First-principles data

When Bi₂O₂(C₄O₄) [C2/m, No. 12] is calculated with r2SCAN+rVV10, the atomic volume is 13.5 Å³ per atom.
As measured, GaN (P63mc) has a static permittivity of 9 (300 K). When GaN is calculated with r2SCAN+rVV10, the static dielectric constant ε0 is 9.8.
In the lab, PbHfO3 (Pbam) shows a volume of 14.12 Å³/atom (diffraction). When PbHfO₃ [Ima2, No. 46] is calculated with r2SCAN, the atomic volume is 14.1 Å³ per atom.
When Lu₃Pd₂PtPb₃ [P6̄2m, No. 189] is calculated with r2SCAN, from the optical spectrum, the free-carrier plasma energy is 3.25 eV.
We ran HSE06 on Sr₃AsN [Cmcm, No. 63] and found that its theoretical band gap is 0.30 eV.
When TlYS2 [R-3m] is calculated with r2SCAN+rVV10, the formation energy per atom is -1.74 eV per atom.
When Ba₃Sc₂WO₉ [P3̄m1, No. 164] is calculated with r2SCAN+rVV10, the magnetic moment per atom is 0.00 Bohr magnetons per atom.
We ran r2SCAN on HfZr₃ [Pm3̄m, No. 221] and found that its magnetic moment per atom is 0.00 Bohr magnetons per atom.
We ran r2SCAN+rVV10 on beta-Na₂ThF₆ and found that its static dielectric constant ε0 is 14.3.
When KNaCa₂(BO₃)₂ [P6̄, No. 174] is calculated with r2SCAN (remark: without LO-TO splitting), the highest phonon wavenumber at q = 0 (without LO–TO splitting) is 1223 cm⁻¹.
As measured, YAsO4 (I41/amd) has a volume of 12.40 Å³/atom (diffraction). When scheelite-type YAsO₄ is calculated with r2SCAN, the atomic volume is 11.7 Å³ per atom.
We ran r2SCAN+U on BeCo₂O₄ [Fd3̄m, No. 227] and found that its formation energy per atom is -1.73 eV per atom.
We ran r2SCAN+rVV10 on TlGa₂S₂ [P6̄m2, No. 187] and found that its solar absorptivity of a planar surface is 60 %, its plasmonic quality factor −ε1/ε2 at 633 nm is 0.00, its reflectivity at 633 nm is 21 %, its luminous transmittance in daylight (10 nm film) is 74 % and its polarization contrast in reflectance at 633 nm is 14 points.
We ran HSE06 on Li₂HgSiTe₄ [I4̄2m, No. 121] and found that its theoretical band gap is 1.62 eV.
When GePSe [C2] is calculated with r2SCAN+rVV10, the formation energy per atom is -0.16 eV per atom.
When YIrP [I4₁md, No. 109] is calculated with PBEsol, the electron-phonon-coupling-weighted log-average phonon energy is 10.7 meV, the intrinsic London penetration depth is 71 nm, the clean-limit coherence length is 71 nm, the relative spread of the superconducting gap Δk across the Fermi surface is 65 % and the twice the first moment of the Eliashberg function α²F(ω) is 229 meV².
When La₆PbBi [Fm3̄m, No. 225] is calculated with r2SCAN, the atomic volume is 32.7 Å³ per atom.
We ran r2SCAN on YCrS₃ [Pnma, No. 62] and found that its maximum local magnetic moment is 2.68 Bohr magnetons, its magnetic polarization J is 0.00 T and its ferromagnetic stabilization energy relative to the lowest competing magnetic order is -9 meV per magnetic atom.
We ran r2SCAN on Sr₃Ag₂O₆ [Pmmm, No. 47] and found that its theoretical density is 5.55 g/cm^3, its decomposition energy ΔEd (compound minus competing phases) is 23 meV per atom and its cohesive energy per atom is 4.34 eV per atom.
We ran r2SCAN+rVV10 on In4Ga3Se3 [P-3] (no spin) and found that its formation energy per atom is -0.37 eV per atom.
When Ba2IrO4 [I4/mmm] is calculated with r2SCAN, the width of the transparency window above the lowest plasmon is 0.79 eV, the spectral bandwidth of optical hyperbolicity is 0.94 eV, the C*ab is 5, the L* is 48, the red–green coordinate a* is -4 and the colour coordinate b* is 3.
When Ir3Sn7 (Im-3m) is measured, the volume is 20.45 Å³/atom (diffraction). We ran r2SCAN on Ir₃Sn₇ [Im3̄m, No. 229] and found that its atomic volume is 20.9 Å³ per atom.
When LaAsTe [Pnma] is calculated with r2SCAN, the r2SCAN high-frequency relative permittivity is 16.69.
When RaPdHg [P-62m] is calculated with r2SCAN, the theoretical density is 10.30 g/cm^3, the decomposition energy ΔEd (compound minus competing phases) is 50 meV per atom, the cohesive energy per atom is 2.52 eV per atom and the total DOS at the Fermi energy is 0.37 per eV per atom.